Formula & Symmetry & System & experimental value & Method & Theoretical electronic band gap [eV] \\
\hline
orthorhombic KLaSiO4 & Pnma & - & - & HSE06 & 6.48 \\
trigonal yttrium trifluoride (YF3) & P-3c1 & - & - & HSE06 & 10.09 \\
hexagonal CaZnC4 & P6/mmm & - & - & r2SCAN+rVV10 & 0.00 \\
trigonal Ga2SeS & P-3m1 & - & - & G0W0 with spin-orbit coupling & 2.57 \\
HfTa9O25 & P-1 & - & - & HSE06 & 0.00 \\
tetragonal NaBa2Sr2SiS4 & I-4 & - & - & HSE06 & 2.17 \\
GaAl2S4 & P63/mmc & no spin & - & r2SCAN+rVV10 & 1.58 \\
monoclinic LiVO2(OH)2 & C2 & - & - & HSE06 & 5.28 \\
triclinic Cs8PbSn3Te12 & P1 & - & - & HSE06+D3 & 1.31 \\
Co3Si & P63/mmc & - & Co3Si (phase not stated): band gap 0 eV (metallic, no gap) & r²SCAN & 0.00 \\
monoclinic Mg16TcAs7N24 & Pm & - & - & r2SCANh & 1.23 \\
Cu2ZnGeSe2S2 & Pmn21 & - & Cu2ZnGeSe2S2 (alloy, I-4): band gap 1.69 eV (film, external quantum efficiency edge) & DD-RSH-CAM with spin-orbit coupling & 1.97 \\